We ran HSE06 hybrid DFT on PbCuSbTe3 (space group #11) (on the lattice of BaCuSbTe3) and found that its calculated band gap is 0.80 eV.
When MgCd2Hg2S5 (space group R3m) (at 2 GPa) is calculated with WC, the calculated band gap is 0.61 eV.
When Hf3Zr2MnGaSb2 (space group #38) (spins alternating (100) planes) is calculated with HSE03, the calculated band gap is 0.00 eV.
When MnFe2Pt2Ni5 (space group #123) (-0.5% uniaxial strain along [100]) is calculated with PBEsol+DMFT, the calculated band gap is 0.00 eV.
We ran rVV10 on VSn3S7Se (space group P3m1) (-2% biaxial strain in the (0001) plane) and found that its calculated band gap is 0.00 eV.
We ran WC on C4H9NO2Se (space group #2) (at 1.5 GPa) and found that its calculated band gap is 3.60 eV.
We ran DD-r²SCANH on K2CdTiO4 (space group I-4) and found that its calculated band gap is 6.13 eV.
When ordered Si0.5Ge0.5 (space group #156) is calculated with r2SCAN meta-GGA, the calculated band gap is 0.69 eV. In experiments on Si0.5Ge0.5 (alloy, amorphous), the optical gap is 1.45 eV (film, hydrogenated a-Si,Ge:H, about 50 at.% Ge, glow discharge, Tauc plot).
When Zr4N2O5 (space group #108) (-1% biaxial strain in the (110) plane) is calculated with DFT (PBEsol), the calculated band gap is 2.30 eV.
When Rb2TeO2F4 (space group #87) (-1.5% uniaxial strain along [100]) is calculated with HSE06 hybrid DFT, the calculated band gap is 5.38 eV.
We ran DFT (PBEsol) on CdZn7S5Se3 (space group #156) and found that its calculated band gap is 1.23 eV.
We ran HSE06 hybrid DFT on hexagonal uranous-uranic oxide (remark: doubtful) and found that its calculated band gap is 0.00 eV. Experiment gives U3O8 (Amm2) a band gap of 1.89 eV (film, UV-vis spectroscopy).
When C4Br4S3 (space group #2) (at 1 GPa) is calculated with TASK, the calculated band gap is 1.93 eV.
We ran HSE06 hybrid DFT on K3Ag2AuAs2 (space group #12) (+2.4% biaxial strain in the (001) plane, other dimensions held) and found that its calculated band gap is 1.70 eV.
We ran DFT-LDA on YScTaNbO8 (space group #3) and found that its calculated band gap is 3.64 eV.
When Ba2Cu2AsSbF2 (space group P4mm) (+1.2% biaxial strain in the (001) plane) is calculated with r2SCAN meta-GGA, the calculated band gap is 0.00 eV.